First-principles data

TiSHCl in R3m, (0001) plane strained biaxially by +0.8%; B1WC; computed energy gap: 2.21 eV
NpMn2Si2 in I4/mmm; HSE06 (remark: doubtful); atomic volume: 18.3 A^3/atom
SrAgO2 in Cmmm; MACE-MPA-0 (machine-learned potential) (remark: without LO-TO splitting); highest-frequency Γ mode without LO–TO splitting: 401 cm^-1
PuGe in Pnma, +1.5% biaxial (100) strain at constant perpendicular cell length; HSE06; computed energy gap: 0.00 eV
BaPbSn2O6 in Pmm2, -4.5% biaxial (010) strain at constant perpendicular cell length; r²SCAN; strain energy E_s: 79.88 meV/atom; mean in-plane stress (negative in compression): -22.47 GPa
AlGaS2Se in Cmc2_1, (010) plane strained biaxially by -0.8%; r2SCAN+D3(BJ) (remark: doubtful); m_e*: 0.50 m_e
C15H10O2 in P-1; BEEF-vdW; atomic volume: 10.5 A^3/atom; vs experimental value: volume = 9.78 Å³/atom (296 K, diffraction)
HfNi4Cd in F-43m; r²SCAN; bulk modulus: 186 GPa
NbMoW2Ru4Co8 in I4mm; LDA; mean density of states in a window of roughly ±0.4 eV centred on E_F: 0.919 states/eV per atom
Pb4CdS3Se2 in I4/mmm, +2.4% uniaxial deformation along [001]; evGW0@r2SCAN; computed energy gap: 0.98 eV
SrPt2SbGe in P4/nmm; HSE12s+SOC; mean density of states in a window of roughly ±0.2 eV centred on E_F: 0.391 states/eV per atom
BaPdAuGa in R3m; SevenNet-0 (machine-learned potential); lowest zone-center optical phonon frequency (negative if imaginary): 58.30 cm^-1
AgAuGa2Se4 in I-4, +1.5% uniaxial deformation along [100]; r²SCAN; strain energy E_s: 0.636 meV/atom; uniaxial stress σ (positive in tension): 0.567 GPa
Al3B3N5P in Cm; r2SCAN+D3(BJ); atomic volume: 12.1 A^3/atom
LaY3Ag4O4 in I4mm, (100) plane strained biaxially by -1%; r²SCAN; length of lattice vector c: 14.96 Å; crystallographic density D_x: 6.635 g/cm³; avg. NN distance r_NN: 2.444 Å; minimum first-shell distance around Y: 2.215 Å; maximum first-shell bond length around yttrium: 2.216 Å; strain component in the direction normal to (100): 0.457 %
ZrW2TaC4 in C2/m; r²SCAN; mean density of states in a window of roughly ±0.2 eV centred on E_F: 0.251 states/eV per atom
MgK2SiTeSe3 in Cm; PBEsol; median optical transition energy E_med: 5.348 eV
Ac2SH4 in R-3m; SevenNet-0 (machine-learned potential); formation energy: -1.06 eV atom⁻¹
L12 AgCu3 in Pm-3m; LDA; polycrystalline longitudinal sound velocity: 4.972 km s⁻¹; polycrystalline shear wave velocity: 2.356 km s⁻¹; elastic-constant Debye temperature T_D: 342.6 K
Ca6SnSiO2 in P4/mmm, +1.2% biaxial strain in the (110) plane; HSE06; computed energy gap: 0.36 eV
Co2CuPtPd2Si6 in Pm; PBEsol; computed energy gap: 0.00 eV
CaInCl6 in Fm-3m; PET-MAD-S 1.6 (machine-learned potential); bulk modulus: 27 GPa
WC2 in R-3m, keeping the WB2 lattice; LDA; mean density of states in a window of roughly ±0.2 eV centred on E_F: 0.310 states/eV per atom; average electron speed at the Fermi level: 7.920 10⁵ m/s
cubic BaTiO3 in Pm-3m, -1.6% biaxial strain in the (001) plane; PBEsol; strain energy E_s: 7.607 meV/atom; mean in-plane stress (negative in compression): -6.109 GPa
NaSnF2I in P2_1/m; PET-MAD-S 1.6 (machine-learned potential); bulk modulus: 27 GPa
TiPt6Sn in P4/mmm; PBEsol; mean density of states in a window of roughly ±0.2 eV centred on E_F: 0.336 states/eV per atom; Voigt–Reuss–Hill shear modulus: 85.00 GPa; polycrystalline Young's modulus (Hill): 228.4 GPa; elastic modulus C11: 338.8 GPa; elastic modulus C12: 202.3 GPa; elastic modulus C13: 196.0 GPa
Ag2SnPbTe4 in Fmm2; r²SCAN; atomic volume: 36.5 A^3/atom
Mg2AgBr5 in Cmcm; PBEsol (remark: without LO-TO splitting); highest-frequency Γ mode without LO–TO splitting: 269 cm^-1
ScAu6Zn in C2/m, P4/mmm ordered phase; PBEsol; computed energy gap: 0.00 eV
WC-type VC; HLE17; computed energy gap: 0.00 eV; vs experimental value: VC (NaCl type, Fm-3m): band gap = 0 eV (a metal, no gap)
cyclohexasulfur (S); G0W0+BSE; E_b (lowest direct exciton): 1.055 eV; photon energy of the first optically allowed exciton resonance: 3.465 eV; reflectivity at 589 nm: 14.83 %; real refractive index (589 nm): 2.252; vs experimental value: S (Fddd): refractive index = 2.038 (native sulphur)
Co2PdGeSi2 in P4/mmm, at 6 GPa; r²SCAN; net magnetization: 0.25 μB per atom